Simulation summary

Measurements on SrBON (P21/c) find a volume of 12.76 Å³/atom (diffraction). When SrBON [P21/c] is calculated with r2SCAN, the volume per atom is 12.8 Å³/atom. We ran r2SCAN on monoclinic Nb2SrO6 and found that its electronic dielectric constant is 4.72, its ε_ionic is 27.3, its refractive index n is 2.17, its n_max − n_min is 0.178, its R (below E_g) is 0.136 and its electronic polarizability α_e is 15.8 Å³ per formula unit. We ran HSE06 + SOC on holes in AgMnO4 [P21/c] and found that its S (600 K, doping 1e+18 cm⁻³) is 716 uV/K, its S (600 K, doping 1e+19 cm⁻³) is 518 uV/K, its S (600 K, doping 1e+20 cm⁻³) is 320 uV/K and its S (600 K, doping 1e+21 cm⁻³) is 132 uV/K. When WZn3N4 [I-42m, tetragonal] is calculated with r2SCAN, the highest polar longitudinal optical phonon frequency is 824 cm-1. We ran r²SCAN+U on NiFe2P3O12 [R-3c, rhombohedral] and found that its mean Ni on-site force constant is 126 N/m, its mean Fe on-site force constant is 247 N/m, its mean P on-site force constant is 831 N/m and its mean O on-site force constant is 321 N/m. We ran r²SCAN and r²SCAN+rVV10 on Mg4TeSe3 [R3m, rhombohedral] and found that its ordinary refractive index is 2.118 and its n_c is 2.111. We ran HSE06 + SOC on conduction-band electrons in Ti2ZrN4 [Cmcm, orthorhombic] and found that its S (600 K, doping 1e+18 cm⁻³) is -6 uV/K, its S (600 K, doping 1e+19 cm⁻³) is -9 uV/K, its S (600 K, doping 1e+20 cm⁻³) is -30 uV/K and its S (600 K, doping 1e+21 cm⁻³) is -34 uV/K. We ran r²SCAN + SOC on OsZrSi [Pnma, orthorhombic] (remark: The undoped crystal's own electrons and holes change the coefficient by 10 μV/K or more up to 10²⁰ per cm³ at 300 K, up to 10²¹ at 600 K and up to 10²¹ at 900 K, and the second set's often at heavier doping and lower temperature too. Those values, of which some even have their sign reversed, hang on the overlap, and on giving electrons and holes the same relaxation time. HSE06 gives these bands a gap of 0.02 eV) and found that its undoped c-axis Seebeck coefficient at room temperature is 20 uV/K, its undoped c-axis Seebeck coefficient at 600 K is 6 uV/K and its undoped c-axis Seebeck coefficient at 900 K is -25 uV/K.